1. α-Zr (space group P63/mmc), (11-23) surface: r2SCAN+D4 vacuum work function 3.29 eV; vs measured: Zr (P63/mmc): work function 4 eV
2. ZnMn₂WN₄ (space group No. 31): r2SCAN formation enthalpy -0.55 eV/atom
3. MgBeS₂ (space group No. 122): r2SCAN+rVV10 formation enthalpy -1.39 eV/atom
4. Ni5O4S (space group P63/mmc): derived from harmonic phonons (r2SCAN, with PBEsol+U's Born charges) harmonic vibrational heat capacity per unit volume at 298 K calculated with r2SCAN 3.55 MJ/(m³·K)
5. NOF₃(100) slab (space group No. 9): r2SCAN+rVV10 E_surf 0.09 J m⁻²
6. LiAlGe2Si5As2 (space group P3m1): r2SCAN total magnetic moment per atom 0.00 μ_B/atom
7. α-Cs₂MoO₄ (space group No. 62): r2SCAN+U total magnetic moment per atom 0.00 μ_B/atom
8. Ti2CN (space group R-3m), spin-orbit: if heavy: r2SCAN line resistivity at 8 nm linewidth and 300 K (square cross-section, r2SCAN with any spin-orbit coupling correction) 24.1 uOhm cm
9. Zn₂WMo₂O₈ (space group No. 36): r2SCAN bulk modulus B 193 GPa
10. YBO₃ (space group No. 167): a learned potential, Reuss's bound at 300 K, on a structure that the potential relaxed and DFT didn't MLFF Reuss bound on the bulk modulus at T = 300 K 143.8 GPa; vs measured: YBO3 (monoclinic pseudo-vaterite, C2/c): bulk modulus 164 GPa (high-pressure powder XRD)
11. TmGeO(101̄1) slab (space group No. 186): r2SCAN (remark: may be polar) E_surf 1.13 J m⁻²
12. KPrS2 (space group R-3m): r2SCAN+rVV10 theoretical density 3.63 g/cm^3, energy above the lowest-energy combination of other phases -155 meV atom⁻¹
13. Tl4HgZn5Te8 (space group C2): r2SCAN bulk modulus B 31 GPa
14. TeSe₂ (space group No. 166): HSE06+D3 static k value 317.8
15. Ga₂GeB₂O₈ (space group No. 14): HSE06 calculated smallest direct band-gap energy Eg,dir 5.89 eV
16. FeOF (space group No. 31): r2SCAN formation enthalpy -2.11 eV/atom
17. BeSiS₃ (space group No. 132), temperature: 300: r2SCAN κL along c at 300 K (r2SCAN-BTE) 20.11 W/(m K)
18. Si₂TeS (space group No. 1), temperature: 300: r2SCAN+rVV10 phonon thermal conductivity κph in the direction where it is highest, from the Boltzmann equation with r2SCAN at 300 K 5.23 W/(m K), direction-averaged phonon thermal conductivity of the isotopically pure crystal at 300 K from the Boltzmann transport equation with r2SCAN 3.35 W/(m K), four-phonon contribution to the total scattering rate of heat-carrying phonons at 300 K (BTE, r2SCAN) 14.1 %, r2SCAN BTE mean free path Λ50 at 50% thermal conductivity accumulation at 300 K 18.6 nm, r2SCAN phonon thermal conductivity in the a direction at 300 K from Boltzmann transport theory 5.23 W/(m K), lattice contribution to the thermal conductivity along b at 300 K (Boltzmann transport, r2SCAN meta-GGA) 3.81 W/(m K)
19. CuTeSeBr (space group No. 14), temperature: 600, bands: hse06, carriers: holes, doping: 19: strained cells' stresses (r2SCAN+rVV10) longitudinal elastic modulus (AMSET input) 37 GPa
20. gamma-CuI(100) slab: r2SCAN+rVV10 (remark: may be polar) E_surf 1.11 J m⁻²
21. Cs₁₂Li₅AuTa₆O₂₄ (space group No. 8): r2SCANh atomic volume 21.0 Å³/atom
22. SrRhSi₃ (space group No. 107): r2SCAN formation enthalpy -0.62 eV/atom
23. Ca2InGa2GeSi2O12F (space group P21/m): HSE06 calculated smallest direct band-gap energy Eg,dir 5.20 eV
24. PtSnS₄ (space group No. 166): r2SCAN+rVV10 theoretical density 5.77 g/cm^3, energy above the lowest-energy combination of other phases 33 meV atom⁻¹, cohesive energy 4.12 eV/atom